Simulation summary

| crystal | symmetry | system | observed | functional | result |
|---|---|---|---|---|---|
| ZnBe3Mo4N8 | Pm | - | - | HSE06 | computed band gap 1.38 eV |
| ZnGeF4 | P-1 | - | - | r2SCAN | net magnetic moment 0.00 μB/atom |
| SrMn2As2 | P-3m1 | - | - | r2SCAN | bulk modulus 56 GPa |
| Cd2AsSe4F | P1 | - | - | r²SCAN+rVV10 | density 5.22 g/cm³; energy above competing phases 51 meV/atom; cohesive energy 2.91 eV/atom |
| hexagonal FeInO3 | P63/mmc | - | - | r²SCAN+U | density 6.14 g/cm³; energy above competing phases 11 meV/atom |
| ScWAs3 | Pmn21 | - | - | r²SCAN+rVV10 | formation energy -0.57 eV/atom |
| Zr5FeAu2 | I4/mcm | - | - | r2SCAN | formation energy -0.38 eV/atom |
| Fe9F31 | P1 | - | - | r²SCAN+U | shear modulus 32 GPa; Young's modulus 74 GPa |
| La2NbO5 | P21/c | - | - | r2SCAN | computed least direct gap 0.35 eV |
| TaVSbTe6 | P3 | - | - | r²SCAN+rVV10 | density 7.03 g/cm³; energy above competing phases 48 meV/atom; cohesive energy 3.77 eV/atom; states at Fermi level 0.34 per eV per atom |
| FeScSb2O6 | Pcc2 | - | - | r²SCAN+U+rVV10 | formation energy -2.10 eV/atom |
| calcite-type AlBO3 | R-3c | compare: mixture | volume = 7.91 Å³/atom (diffraction) | RPBE | volume in RPBE 8.36 Å³ per atom; formation energy in RPBE -2.495 eV per atom |
| CoNi6Ga | P4/mmm | - | - | r2SCAN | largest atomic moment 2.09 μB; magnetisation 0.73 T; size of the spin polarisation at Fermi level 64 %; lead of parallel spins over the best other order 18 meV per magnetic atom |
| NbFe2AlC2 | P63/mmc | - | - | PBEsol | bulk modulus 222 GPa |
| AgBI4 | Cmcm | - | - | r2SCAN | volume 34.3 Å³/atom |
| Bi | Im-3m | no spin | Bi (R-3m): cohesive energy = 209.6 kJ/mol (enthalpy of atomisation); Bi (phase not stated): density = 9.8 g/cm³ (solid phase) | r²SCAN+rVV10 | density 11.36 g/cm³; cohesive energy 2.36 eV/atom; states at Fermi level 0.62 per eV per atom |